Computed values

Formula  Space group  System  Method  Remark  Result  observed
TeAsBr  C2/m  -  SCAN+rVV10  -  volume per atom 28.5 A^3/atom  -
CuV2Se4  C2/m  -  DFT (r2SCAN)  -  formation enthalpy -0.66 eV/atom  -
InS  P6₃/mmc  4 GPa  HSE06+D3  -  volume per atom 24.2 A^3/atom  InS (Pnnm) at ambient pressure: volume 23.29 Å³/atom (diffraction)
Cs₂NiBrCl₅  I4mm  (001) in-plane biaxial strain of +1.2%  DFT (PBEsol)  -  computed minimum direct band gap 0.528 eV  -
Al₄PBiSb₂  I4̄2m  -  MACE-MPA-0 (machine-learned potential)  -  Voigt–Reuss–Hill shear modulus 23.71 GPa; aggregate Young's modulus Y (VRH) 62.44 GPa; elastic stiffness constant C11 78.55 GPa; elastic stiffness constant C12 44.14 GPa; elastic stiffness constant C13 47.23 GPa; elastic stiffness constant C33 77.02 GPa  -
hexagonal FeGe  P6/mmm  -  AM05  -  magnetic moment per atom 0.64 μ_B/atom  FeGe (B20, P213): saturation moment per atom 0.5 μB (bulk, field-saturated helimagnet)
Ga₅As₂Sb₃  R3m  -  PET-MAD-S 1.6 (machine-learned potential)  -  volume per atom 26.5 A^3/atom  -
Al₅P₂AsSb₂  I4̄m2  -  hybrid DFT (HSE06)  -  computed minimum direct band gap 1.409 eV  -
Sr₂SiTeSe₃  P2₁/m  -  DFT (r2SCAN)  -  hole eff. mass (directional harmonic avg.) 0.598 mₑ  -
Ni₄SnSb  P4mm  -  DFT (r2SCAN)  -  formation enthalpy -0.10 eV/atom  -
Al₉In₃N₂  P3̄m1  -  hybrid DFT (HSE06)  -  volume per atom 17.5 A^3/atom  -
Cr2TaZrC4  P2/m  -  r2SCAN+rVV10  not the ground state  magnetic moment per atom 0.55 μ_B/atom  -